According to GGA-PBE, alpha-Zn3P2 in P42/nmc has a lattice constant a of 8.126 Å, a lattice constant c of 11.44 Å, a density of 4.538 g/cm³, a mean distance to the nearest neighbour of 2.368 Å, a shortest distance from Zn to its first shell of neighbours of 2.339 Å and a longest distance from Zn to its first shell of neighbours of 2.625 Å. Experimentally, it has a = 8.1, c = 11.45 Å (tetragonal) and a density of 4.55 g/cm³ (288 to 298 K).

According to GGA-PBEsol, Ag3LiS2 in Ibam (-1.5% uniaxial strain along [100]) has a lattice constant a of 6.690 Å, a lattice constant b of 11.94 Å, a lattice constant c of 6.196 Å, a density of 5.296 g/cm³, a mean distance to the nearest neighbour of 2.354 Å and a shortest distance from Li to its first shell of neighbours of 2.418 Å.

According to GGA-PBE, Ni6Si2Y3 in Im-3m, #229 (uniaxial strain ε = -1.2% along [111]) has a lattice constant a of 8.770 Å, a density of 6.648 g/cm³, a mean distance to the nearest neighbour of 2.506 Å, a shortest distance from Si to its first shell of neighbours of 2.391 Å and a longest distance from Si to its first shell of neighbours of 2.416 Å.

According to GGA-PBE, ordered FeGa1.5Al1.5 in P2/m, #10 ((001) in-plane biaxial strain of +1%) has a lattice constant a of 6.339 Å, a lattice constant b of 6.546 Å, a lattice constant c of 6.242 Å, a density of 5.152 g/cm³, a mean distance to the nearest neighbour of 2.387 Å and a shortest distance from Fe to its first shell of neighbours of 2.361 Å.

At the rev-vdW-DF2 level, GaGe2SbTe5 in P3m1, #156 ((0001) in-plane biaxial strain of -0.8%) shows a lattice constant a of 4.161 Å, a lattice constant c of 16.92 Å, a density of 6.380 g/cm³, a mean distance to the nearest neighbour of 2.920 Å, a shortest distance from Te to its first shell of neighbours of 2.772 Å and a longest distance from Te to its first shell of neighbours of 3.178 Å.

At the PBE+D3(BJ) level, PtS4Sn in P-3m1, #164 shows a lattice constant a of 3.618 Å, a lattice constant c of 10.65 Å, a density of 6.079 g/cm³ and a mean distance to the nearest neighbour of 2.486 Å.

At the GGA-PBE level, Al3Sb3Zr10 in P-62m, #189 ((0001) in-plane biaxial strain of +1.2%) shows a lattice constant a of 8.487 Å, a lattice constant c of 5.689 Å, a density of 6.356 g/cm³, a mean distance to the nearest neighbour of 2.880 Å, a shortest distance from Sb to its first shell of neighbours of 2.937 Å and a longest distance from Sb to its first shell of neighbours of 3.382 Å.

According to GGA-PBEsol, MgO2Sn in P2_1/m, #11 has a lattice constant a of 4.980 Å, a lattice constant b of 3.516 Å, a lattice constant c of 7.459 Å, a density of 4.570 g/cm³, a mean distance to the nearest neighbour of 2.035 Å and a β of the conventional cell of 103.1 °.

According to GGA-PBEsol, L12 Au3Cu has a lattice constant a of 3.996 Å, a density of 17.03 g/cm³ and a mean distance to the nearest neighbour of 2.826 Å. Experiment gives it a = 3.98 Å (diffraction).

At the PBE+D3(BJ) level, SSeW in P-6m2, #187 shows a lattice constant a of 3.214 Å, a lattice constant c of 12.47 Å, a density of 8.780 g/cm³, a mean distance to the nearest neighbour of 2.473 Å, a shortest distance from S to its first shell of neighbours of 2.421 Å and a longest distance from S to its first shell of neighbours of 2.421 Å.

At the GGA-PBEsol level, CaPb2Ti2 in P4/nmm, #129 (at p = 8 GPa) shows a lattice constant a of 4.228 Å, a lattice constant c of 12.65 Å, a density of 8.083 g/cm³, a mean distance to the nearest neighbour of 2.818 Å, a shortest distance from Ti to its first shell of neighbours of 2.634 Å and a longest distance from Ti to its first shell of neighbours of 2.989 Å.

According to GGA-PBE, Co2Cu in I4/mcm (at 3 GPa) has a lattice constant a of 5.566 Å, a lattice constant c of 4.530 Å, a density of 8.586 g/cm³, a mean distance to the nearest neighbour of 2.240 Å, a shortest distance from Co to its first shell of neighbours of 2.228 Å and a longest distance from Co to its first shell of neighbours of 2.426 Å.

According to rev-vdW-DF2, AlB2N3 in Cm, #8 ((001) in-plane biaxial strain of +2.4%) has a lattice constant a of 4.751 Å, a lattice constant b of 8.132 Å, a lattice constant c of 3.191 Å, a density of 2.723 g/cm³, a mean distance to the nearest neighbour of 1.547 Å and a shortest distance from Al to its first shell of neighbours of 1.865 Å.

According to PBE+D3(BJ), NbS2Se2W in Cm, #8 has a lattice constant a of 12.20 Å, a lattice constant b of 3.297 Å, a lattice constant c of 5.722 Å, a density of 7.284 g/cm³, a mean distance to the nearest neighbour of 2.460 Å and a β of the conventional cell of 98.96 °.

According to GGA-PBEsol, ordered Hf0.25Zr0.75O2 in I-42m, #121 has a lattice constant a of 5.063 Å, a lattice constant c of 10.35 Å, a density of 7.263 g/cm³, a mean distance to the nearest neighbour of 2.069 Å, a shortest distance from Hf to its first shell of neighbours of 2.064 Å and a longest distance from Hf to its first shell of neighbours of 2.064 Å.

According to GGA-PBE, C2SiTa in P6_3mc, #186 has a lattice constant a of 3.212 Å, a lattice constant c of 11.13 Å, a density of 7.782 g/cm³ and a mean distance to the nearest neighbour of 1.969 Å.